Relaxed structures from a DFT study of Nb on Ga's site in GaAs (F-43m)

They can include metastable forms, forms that only their symmetry keeps from distorting, and reference structures, such as a clean host or a free molecule. Many lattices were held, and may come from another functional.

A supercell with the defect (32 As, 31 Ga and 1 Nb atoms, charge +1, net moment 1 μB), relaxed in r2SCAN:
64
Lattice="0 11.3437 0 -11.3437 0 0 0 0 11.3437" pbc="T T T"
Ga -2.867 2.869 0.02
Ga -5.672 5.67 0.001
Ga 0 5.669 0.001
Ga -8.477 8.47 0.02
Ga -5.672 11.341 0.001
Nb 0 11.342 0.001
As -4.26 1.417 1.417
As -9.901 1.468 1.443
As -7.08 4.261 1.426
As -1.421 4.264 1.422
As -9.922 7.075 1.422
As -4.263 7.078 1.426
As -7.083 9.922 1.417
As -1.442 9.872 1.442
Ga -5.67 2.836 2.839
Ga -8.501 5.671 2.843
Ga -2.843 5.669 2.844
Ga -5.674 8.504 2.839
Ga -2.859 0.023 2.86
Ga -0.019 2.869 2.867
Ga -11.324 8.47 2.867
Ga -8.484 11.316 2.86
As -7.088 1.422 4.256
As -1.415 1.417 4.261
As -4.257 4.25 4.258
As -9.918 4.261 4.264
As -7.086 7.089 4.258
As -1.425 7.078 4.264
As -9.928 9.922 4.261
As -4.255 9.918 4.256
Ga -8.506 2.836 5.675
Ga -2.838 2.836 5.671
Ga -5.672 5.669 5.673
Ga 0 5.67 5.673
Ga -8.505 8.504 5.671
Ga -2.838 8.504 5.675
Ga -5.672 11.342 5.673
Ga 0 11.341 5.673
As -9.928 1.417 7.084
As -4.255 1.421 7.089
As -7.086 4.25 7.087
As -1.425 4.261 7.081
As -9.918 7.078 7.081
As -4.257 7.089 7.087
As -7.088 9.918 7.089
As -1.416 9.922 7.084
Ga -8.484 0.023 8.485
Ga -5.674 2.836 8.507
Ga -11.324 2.869 8.478
Ga -8.501 5.668 8.502
Ga -2.843 5.671 8.502
Ga -5.67 8.504 8.506
Ga -0.019 8.47 8.478
Ga -2.859 11.316 8.485
As -7.083 1.417 9.929
As -1.442 1.468 9.902
As -9.922 4.264 9.923
As -4.264 4.261 9.919
As -7.08 7.078 9.919
As -1.421 7.075 9.923
As -9.901 9.872 9.903
As -4.26 9.922 9.929
Ga -8.477 2.869 11.325
Ga -2.866 8.47 11.325

A supercell with the defect (108 As, 107 Ga and 1 Nb atoms, charge +1, net moment 1 μB), relaxed in r2SCAN:
216
Lattice="0 17.0155 0 -17.0155 0 0 0 0 17.0155" pbc="T T T"
Ga -11.332 0 0
Ga -5.683 0 0
Nb 0 0 0
Ga -8.508 2.839 0
Ga -2.871 2.877 0.021
Ga -5.681 5.683 0.005
Ga 0 5.684 0
Ga -14.176 8.508 0
Ga -8.508 8.508 0
Ga -2.839 8.508 0
Ga -11.334 11.333 0.005
Ga 0 11.332 0
Ga -14.145 14.139 0.021
Ga -8.508 14.177 0
As -9.923 1.419 1.419
As -4.265 1.42 1.417
As -15.575 1.472 1.441
As -12.749 4.272 1.424
As -7.092 4.255 1.419
As -1.423 4.273 1.423
As -15.597 7.094 1.419
As -9.922 7.092 1.42
As -4.258 7.094 1.42
As -12.758 9.921 1.42
As -7.094 9.923 1.42
As -1.419 9.921 1.419
As -15.593 12.743 1.423
As -4.267 12.743 1.424
As -9.924 12.76 1.419
As -1.441 15.543 1.441
As -12.751 15.595 1.417
As -7.093 15.596 1.419
Ga -8.508 0 2.838
Ga -11.338 2.839 2.833
Ga -5.679 2.841 2.843
Ga -14.178 5.683 2.837
Ga -8.508 5.672 2.838
Ga -2.846 5.684 2.846
Ga -11.339 8.507 2.839
Ga -5.676 8.509 2.839
Ga 0 8.508 2.839
Ga -14.17 11.332 2.846
Ga -8.508 11.343 2.838
Ga -2.837 11.333 2.837
Ga -11.336 14.175 2.843
Ga -5.677 14.177 2.833
Ga -2.86 0.026 2.86
Ga -0.021 2.877 2.871
Ga -16.994 14.139 2.871
Ga -14.155 16.99 2.86
As -12.76 1.425 4.256
As -7.092 1.418 4.256
As -1.417 1.42 4.265
As -15.592 4.272 4.267
As -9.926 4.254 4.256
As -4.257 4.255 4.257
As -12.758 7.091 4.257
As -7.091 7.089 4.256
As -1.42 7.094 4.258
As -15.596 9.921 4.258
As -9.924 9.926 4.256
As -4.257 9.924 4.257
As -1.424 12.743 4.267
As -12.759 12.76 4.257
As -7.09 12.762 4.256
As -15.599 15.595 4.265
As -9.924 15.597 4.256
As -4.256 15.59 4.256
Ga -5.674 0.004 5.674
Ga 0 0 5.683
Ga -14.182 2.839 5.677
Ga -8.508 2.837 5.674
Ga -2.843 2.841 5.679
Ga -11.342 5.672 5.673
Ga -5.675 5.674 5.675
Ga -0.005 5.683 5.681
Ga -14.176 8.507 5.676
Ga -8.508 8.508 5.673
Ga -2.839 8.509 5.676
Ga -17.01 11.333 5.681
Ga -11.34 11.342 5.675
Ga -5.673 11.344 5.673
Ga -14.172 14.175 5.679
Ga -8.507 14.179 5.674
Ga -2.833 14.177 5.677
Ga -11.341 17.012 5.674
As -15.597 1.419 7.093
As -9.926 1.418 7.09
As -4.256 1.418 7.092
As -12.76 4.254 7.09
As -7.091 4.254 7.091
As -1.419 4.255 7.092
As -15.596 7.092 7.094
As -9.925 7.09 7.09
As -4.256 7.089 7.092
As -12.76 9.926 7.092
As -7.09 9.926 7.09
As -1.42 9.923 7.094
As -15.597 12.76 7.092
As -9.925 12.761 7.091
As -4.256 12.762 7.09
As -12.76 15.597 7.092
As -7.09 15.597 7.09
As -1.419 15.596 7.093
Ga -14.177 0 8.508
Ga -8.508 0 8.508
Ga -2.838 0 8.508
Ga -11.341 2.837 8.507
Ga -5.674 2.837 8.508
Ga 0 2.839 8.508
Ga -14.177 5.672 8.508
Ga -8.508 5.673 8.508
Ga -2.838 5.672 8.508
Ga -11.342 8.508 8.508
Ga -5.673 8.508 8.508
Ga 0 8.508 8.508
Ga -14.177 11.343 8.508
Ga -8.508 11.343 8.508
Ga -2.838 11.343 8.508
Ga -11.341 14.179 8.508
Ga -5.674 14.179 8.507
Ga 0 14.177 8.508
As -12.76 1.418 9.924
As -7.09 1.418 9.926
As -1.419 1.419 9.923
As -15.597 4.255 9.924
As -9.925 4.254 9.925
As -4.256 4.254 9.926
As -12.76 7.089 9.924
As -7.09 7.09 9.925
As -1.42 7.092 9.922
As -15.596 9.923 9.922
As -9.925 9.926 9.925
As -4.256 9.926 9.924
As -12.76 12.762 9.926
As -7.091 12.761 9.925
As -1.419 12.76 9.924
As -15.597 15.596 9.923
As -9.926 15.597 9.926
As -4.256 15.597 9.924
Ga -11.341 0.004 11.341
Ga 0 0 11.332
Ga -14.172 2.841 11.336
Ga -8.507 2.837 11.341
Ga -2.833 2.839 11.338
Ga -17.01 5.683 11.334
Ga -11.34 5.674 11.34
Ga -5.673 5.672 11.342
Ga -14.176 8.509 11.339
Ga -8.508 8.508 11.342
Ga -2.839 8.507 11.339
Ga -11.342 11.344 11.342
Ga -5.675 11.342 11.34
Ga -0.005 11.333 11.334
Ga -14.182 14.177 11.338
Ga -8.508 14.179 11.341
Ga -2.843 14.175 11.336
Ga -5.674 17.012 11.341
As -1.424 4.272 12.749
As -15.592 12.743 12.749
As -15.599 1.42 12.751
As -9.924 1.418 12.76
As -4.256 1.425 12.76
As -12.759 4.255 12.759
As -7.09 4.254 12.76
As -15.596 7.094 12.758
As -9.924 7.089 12.76
As -4.257 7.091 12.758
As -12.758 9.924 12.758
As -7.091 9.926 12.76
As -1.42 9.921 12.758
As -9.926 12.762 12.76
As -4.257 12.76 12.759
As -12.76 15.59 12.76
As -7.092 15.597 12.76
As -1.417 15.595 12.751
Ga -16.994 2.877 14.145
Ga -0.021 14.139 14.145
Ga -14.155 0.026 14.155
Ga -8.508 0 14.177
Ga -11.336 2.841 14.172
Ga -5.677 2.839 14.182
Ga -14.17 5.684 14.17
Ga -8.508 5.672 14.177
Ga -2.837 5.683 14.178
Ga -11.339 8.509 14.176
Ga -5.676 8.507 14.176
Ga 0 8.508 14.176
Ga -14.178 11.333 14.178
Ga -8.508 11.343 14.177
Ga -2.846 11.332 14.17
Ga -11.338 14.177 14.182
Ga -5.679 14.175 14.172
Ga -2.86 16.99 14.155
As -12.751 1.42 15.599
As -7.093 1.419 15.597
As -1.441 1.472 15.575
As -15.593 4.273 15.593
As -9.924 4.255 15.597
As -4.267 4.272 15.592
As -12.758 7.094 15.596
As -7.094 7.092 15.596
As -1.419 7.094 15.597
As -15.597 9.921 15.597
As -9.922 9.923 15.596
As -4.258 9.921 15.596
As -12.749 12.743 15.592
As -1.423 12.743 15.593
As -7.092 12.76 15.597
As -15.575 15.543 15.575
As -9.923 15.596 15.597
As -4.265 15.595 15.599
Ga -14.145 2.877 16.994
Ga -11.334 5.683 17.01
Ga -5.681 11.333 17.01
Ga -2.871 14.139 16.994

A supercell with the defect (32 As, 31 Ga and 1 Nb atoms, charge +1, net moment 1 μB), relaxed in HSE06 with r2SCAN's correction to the forces for the k-mesh:
64
Lattice="0 11.3332 0 -11.3332 0 0 0 0 11.3332" pbc="T T T"
Ga -5.667 -0.001 0.001
Nb 0 0 -0.001
Ga -2.865 2.868 0.022
Ga -5.667 5.667 0.001
Ga 0 5.666 0
Ga -8.47 8.463 0.022
As -4.257 1.418 1.415
As -9.893 1.472 1.44
As -7.073 4.259 1.423
As -1.42 4.263 1.42
As -9.913 7.07 1.42
As -4.259 7.075 1.423
As -7.077 9.915 1.415
As -1.44 9.863 1.441
Ga -5.666 2.835 2.836
Ga -8.493 5.667 2.84
Ga -2.84 5.666 2.84
Ga -5.668 8.498 2.836
Ga -2.854 0.025 2.854
Ga -0.022 2.868 2.865
Ga -11.314 8.464 2.864
Ga -8.479 11.307 2.855
As -7.082 1.422 4.251
As -1.415 1.418 4.257
As -4.253 4.249 4.253
As -9.909 4.259 4.259
As -7.079 7.085 4.253
As -1.423 7.075 4.259
As -9.919 9.915 4.256
As -4.25 9.913 4.25
Ga -5.666 0 5.666
Ga -0.001 -0.001 5.667
Ga -8.498 2.834 5.669
Ga -2.836 2.835 5.666
Ga -5.667 5.666 5.667
Ga -0.001 5.667 5.667
Ga -8.497 8.499 5.665
Ga -2.836 8.498 5.667
As -9.919 1.418 7.077
As -4.251 1.422 7.082
As -7.08 4.248 7.08
As -1.423 4.259 7.073
As -9.909 7.076 7.073
As -4.253 7.085 7.08
As -7.082 9.913 7.082
As -1.415 9.915 7.077
Ga -8.478 0.026 8.478
Ga -5.669 2.834 8.498
Ga -11.313 2.869 8.469
Ga -8.493 5.666 8.493
Ga -2.84 5.667 8.493
Ga -5.665 8.499 8.497
Ga -0.022 8.463 8.47
Ga -2.855 11.306 8.479
As -7.077 1.418 9.919
As -1.44 1.472 9.893
As -9.912 4.263 9.912
As -4.259 4.259 9.909
As -7.073 7.076 9.909
As -1.42 7.07 9.913
As -9.892 9.863 9.892
As -4.256 9.915 9.919
Ga -8.47 2.869 11.313
Ga -2.863 8.464 11.314

A supercell with the defect (32 As, 31 Ga and 1 Nb atoms, charge +1, net moment 1 μB), relaxed in PBEsol with r2SCAN's correction to the forces for the k-mesh:
64
Lattice="0 11.3667 0 -11.3667 0 0 0 0 11.3667" pbc="T T T"
Ga -5.683 0.001 -0.001
Nb -0.005 0.002 0.004
Ga -2.866 2.874 0.017
Ga -5.684 5.683 0.001
Ga 0 5.684 0
Ga -8.499 8.496 0.016
As -4.267 1.423 1.416
As -9.93 1.458 1.432
As -7.095 4.272 1.43
As -1.423 4.277 1.423
As -9.941 7.093 1.422
As -4.271 7.096 1.429
As -7.097 9.946 1.416
As -1.432 9.907 1.432
Ga -5.681 2.841 2.843
Ga -8.519 5.686 2.85
Ga -5.688 8.524 2.844
Ga -2.863 0.027 2.862
Ga -0.017 2.874 2.866
Ga -2.851 5.68 2.851
Ga -11.347 8.49 2.87
Ga -8.506 11.339 2.861
As -7.104 1.426 4.262
As -1.416 1.423 4.267
As -9.938 4.272 4.27
As -4.267 4.259 4.267
As -7.1 7.106 4.267
As -1.429 7.096 4.271
As -9.949 9.944 4.269
As -4.262 9.941 4.262
Ga -5.685 -0.001 5.685
Ga 0.001 0.001 5.683
Ga -8.523 2.843 5.685
Ga -2.843 2.84 5.681
Ga -5.684 5.682 5.684
Ga -0.001 5.683 5.684
Ga -8.526 8.522 5.682
Ga -2.844 8.524 5.688
As -9.948 1.423 7.096
As -4.262 1.426 7.104
As -7.1 4.26 7.1
As -1.429 4.272 7.095
As -9.939 7.095 7.097
As -4.267 7.107 7.1
As -7.105 9.939 7.105
As -1.416 9.946 7.097
Ga -8.507 0.026 8.507
Ga -5.685 2.843 8.523
Ga -11.349 2.873 8.497
Ga -8.519 5.679 8.519
Ga -2.85 5.686 8.519
Ga -5.683 8.522 8.526
Ga -0.016 8.496 8.5
Ga -2.861 11.339 8.506
As -7.096 1.423 9.947
As -1.433 1.458 9.93
As -9.943 4.274 9.943
As -4.27 4.272 9.938
As -7.097 7.095 9.939
As -1.422 7.093 9.941
As -9.935 9.912 9.935
As -4.269 9.944 9.949
Ga -8.497 2.873 11.349
Ga -2.87 8.49 11.347
